{"formula": "monoclinic Cu2Mg3(AsO4)3", "sg": "C2/c", "xc": "r²SCAN", "dNN(As–O) [Å]": 1.68, "dNN(Cu–O) [Å]": 1.86, "dNN(Mg–O) [Å]": 2.04}
{"formula": "cubic CaMn7O12", "sg": "Im-3", "xc": "r²SCAN+U", "Ca 3d projected DOS at the Fermi level (states/eV per Ca atom)": 0.005, "Mn 3d projected DOS at the Fermi level (states/eV per Mn atom)": 0.18, "O 2p projected DOS at the Fermi level (states/eV per O atom)": 0.080}
{"formula": "hexagonal Cs2Co3S4", "sg": "P6_3/mmc", "xc": "r²SCAN", "volume per atom [A^3/atom]": 24.8, "experiment": "Cs2Co3S4 (Ibam): volume = 24.73 Å³/atom (diffraction)"}
{"formula": "orthorhombic Sr6Ag2Al", "sg": "Fmmm", "xc": "r²SCAN", "heat of formation [eV/atom]": -0.15}
{"formula": "orthorhombic Hf6RuRh5", "sg": "Cmmm", "xc": "r²SCAN", "400–700 nm absorption cross section per volume of a sphere in water in the small-particle limit [μm²/μm³]": 19, "700–1350 nm absorption cross section per volume of a sphere in water in the small-particle limit [μm²/μm³]": 7.0}
{"formula": "orthorhombic BaTe2O6", "sg": "Cmcm", "xc": "r²SCAN shifted to the HSE06 gap", "refractive index n along [100] at λ = 589 nm": 2.10, "nb(589 nm)": 1.99, "refractive index n in the crystallographic c direction at λ = 589 nm": 2.07}
{"formula": "tetragonal Cs2SrMgF6", "sg": "P4/mmm", "xc": "r²SCAN", "dNN(Mg–F) [Å]": 1.91, "dNN(Sr–F) [Å]": 2.29, "dNN(Cs–F) [Å]": 3.07}
{"formula": "cubic Cu3Ni4ZrO12", "sg": "Im-3", "xc": "r²SCAN+U", "max. NQR freq. (O) [MHz]": 1.81}
{"formula": "orthorhombic Mn2PuS4", "sg": "Cmcm", "xc": "r²SCAN", "heat of formation [eV/atom]": -1.39}
{"formula": "CaAg2Sn2", "sg": "C2/m", "xc": "r²SCAN", "unscreened Drude plasma energy [eV]": 5.23, "smallest principal value of unscreened ħω_p [eV]": 4.90, "lowest volume plasmon energy Ep [eV]": 11.20, "solar absorptance αs (opaque) [%]": 46, "daylight transmission at 10 nm thickness [%]": 35, "hyperbolic bandwidth [eV]": 0.00}
{"formula": "monoclinic LaH2I3", "sg": "C2/m", "xc": "r²SCAN+rVV10", "first-neighbor distance r(H–H) [Å]": 0.75, "dNN(La–I) [Å]": 3.18}
{"formula": "monoclinic Ba3CeTh2N6", "sg": "C2/m", "xc": "r²SCAN", "dNN(Ce–N) [Å]": 2.48, "dNN(Th–N) [Å]": 2.50, "dNN(Ba–N) [Å]": 2.90}
{"formula": "Nd2Re3B6", "sg": "C2/c", "xc": "r²SCAN", "volume per atom [A^3/atom]": 12.4}
{"formula": "tetragonal Ba5Zn3", "sg": "P4/mmm", "xc": "r²SCAN+rVV10", "volume per atom [A^3/atom]": 40.0}
{"formula": "monoclinic LiAlB2O5", "sg": "C2/c", "xc": "r²SCAN", "Bader volume averaged over Li sites [Å3]": 3.3, "Bader volume averaged over Al sites [Å3]": 3.5, "Bader volume averaged over B sites [Å3]": 1.6, "Bader volume averaged over O sites [Å3]": 18.1}
{"formula": "AuGeSb", "sg": "C2", "xc": "r²SCAN+rVV10", "EFG tensor eigenvalue Vzz for Ge [×10²¹ V/m²]": 6.52, "asymmetry parameter of the electric field gradient at Ge": 0.23, "magnitude of e²qQ/h at the Ge site [MHz]": 30.9, "max. NQR freq. (Ge) [MHz]": 5.13, "EFG tensor eigenvalue Vzz for Sb [×10²¹ V/m²]": 11.4, "asymmetry parameter of the electric field gradient at Sb": 0.32}
{"formula": "ScZr2Zn", "sg": "P4mm", "xc": "r²SCAN", "interband contribution to ε2 at 0.5 eV": 79, "interband contribution to ε2 at 0.75 eV": 48, "interband contribution to ε2 at 1 eV": 40, "interband contribution to ε2 at 1.25 eV": 27, "interband contribution to ε2 at 1.5 eV": 24, "interband contribution to ε2 at 2 eV": 19}
{"formula": "cubic Ca2PtAu", "sg": "Fm-3m", "case": "gold-197 Mössbauer spectra", "xc": "r²SCAN", "Mössbauer quadrupole splitting of gold [mm/s]": 0.00}
{"formula": "Co4Al13", "sg": "C2/m", "xc": "r²SCAN", "single-crystal elastic constant C44 [GPa]": 64.8, "single-crystal elastic constant C55 [GPa]": 96.9, "single-crystal elastic constant C66 [GPa]": 74.6, "single-crystal elastic constant C15 [GPa]": -17.8, "single-crystal elastic constant C25 [GPa]": 9.5, "single-crystal elastic constant C35 [GPa]": 30.4}
{"formula": "monoclinic C9H19ClN2O2S2Si", "sg": "Pc", "xc": "r²SCAN+rVV10", "Bader volume averaged over N sites [Å3]": 10.7, "Bader volume averaged over H sites [Å3]": 6.1, "Bader volume averaged over Si sites [Å3]": 4.2, "Bader volume averaged over C sites [Å3]": 8.8, "Bader volume averaged over O sites [Å3]": 14.8, "Bader volume averaged over S sites [Å3]": 31.7}
{"formula": "tetragonal CaMg6Zr", "sg": "P4/mmm", "xc": "r²SCAN", "volume per atom [A^3/atom]": 24.3}
{"formula": "NaTlSnF6", "sg": "P312", "xc": "r²SCAN", "theoretical smallest same-k valence-to-conduction gap with SOC [eV]": 4.84}
{"formula": "orthorhombic SrRh6Sn6", "sg": "Immm", "xc": "r²SCAN", "interband contribution to ε2 at 3 eV": 13, "interband contribution to ε2 at 5 eV": 10}
{"formula": "NbPt8Zn2", "sg": "C2/m", "xc": "r²SCAN", "DOS(EF) (with SOC) [per eV per atom]": 0.69, "binding energy per atom relative to free atoms (SOC included) [eV/atom]": 5.05}
{"formula": "monoclinic Ba3CaLa2Te6", "sg": "C2/m", "xc": "r²SCAN+rVV10", "DOS(EF) (with SOC) [per eV per atom]": 0.40}
{"formula": "CsAg2I3", "sg": "Pnma", "xc": "r²SCAN+rVV10", "electron band mass [m₀]": 0.32}
{"formula": "cubic SrReF6", "sg": "Fm-3m", "xc": "r²SCAN", "dNN(Re–F) [Å]": 1.96, "dNN(Sr–F) [Å]": 2.41}
{"formula": "monoclinic Ti6TaMo2", "sg": "C2/m", "xc": "r²SCAN", "resistivity × MFP, worst axis [×10⁻¹⁶ Ω m²]": 19.9}
{"formula": "monoclinic In2GeS4", "sg": "C2/m", "xc": "r²SCAN", "Bader partial charge averaged over In sites [e]": 1.42, "Bader partial charge averaged over Ge sites [e]": 0.96, "Bader partial charge averaged over S sites [e]": -0.95}
{"formula": "tetragonal RbKNpO4", "sg": "I4mm", "xc": "r²SCAN", "heat of formation [eV/atom]": -2.71}
{"formula": "orthorhombic Li2MnGeSe4", "sg": "Pmn2_1", "xc": "r²SCAN", "dNN(Ge–Se) [Å]": 2.36, "dNN(Li–Se) [Å]": 2.51, "dNN(Mn–Se) [Å]": 2.52}
{"formula": "trigonal TiTa4Nb", "sg": "P-3m1", "xc": "r²SCAN", "R at λ = 450 nm [%]": 44, "R at λ = 550 nm [%]": 39, "R at λ = 633 nm [%]": 57, "R at λ = 650 nm [%]": 62}